Computed values

Calculations on cubic CsPbCl₃ (space group Pm-3m) with DFT (PBEsol) yield a V/N of 35 A^3/atom. In experiments on it, the volume is 35.22 Å³/atom (diffraction).

With HSE06 hybrid DFT, we obtain for Au₂SnSb₂ (space group R-3m) a V/N of 24 A^3/atom.

Calculations on Os₃Ge (space group Pm-3m) with DFT (PBEsol) yield a V/N of 14 A^3/atom.

Calculations on Mo4W5 (space group C2/m) (-3% biaxial strain in the (001) plane) with PET-MAD-S 1.6 (machine-learned potential) yield a V/N of 15 A^3/atom.

Calculations on SnSiC₄P₈ (space group P-43m) with TM yield a V/N of 60 A^3/atom.

Calculations on Cs2SrZn2S4 (space group C2/m) with vdW-DF2 yield a V/N of 30 A^3/atom.

Calculations on ZrSeS (space group P-4m2) (+1% uniaxial strain along [100]) with DFT (PBEsol) yield a V/N of 24 A^3/atom.

With DFT (PBEsol), we obtain for NbAs₂ (space group C2/m) (-2% biaxial strain parallel to (100)) a V/N of 17 A^3/atom. In the lab, unstrained NbAs2 (C2/m) shows a volume of 18.01 Å³/atom (295 K, diffraction).

With r2SCAN+rVV10, we obtain for WCo₃Si₅ (space group I-4m2) (-0.8% biaxial strain parallel to (001)) a V/N of 13 A^3/atom.

With WC, we obtain for cubic antiperovskite Ca₃SnO ([111] axis strained uniaxially by +0.75%) a V/N of 22 A^3/atom. Measurements on unstrained Ca3SnO (Pm-3m) find a volume of 22.59 Å³/atom (diffraction).

With r2SCAN+D3(BJ), we obtain for NbW₃S₃Se₅ (space group P3m1) a V/N of 20 A^3/atom.

With r2SCAN meta-GGA, we obtain for LaYNi2Ge4 (space group Amm2) (+0.75% biaxial strain in the (001) plane) a V/N of 19 A^3/atom.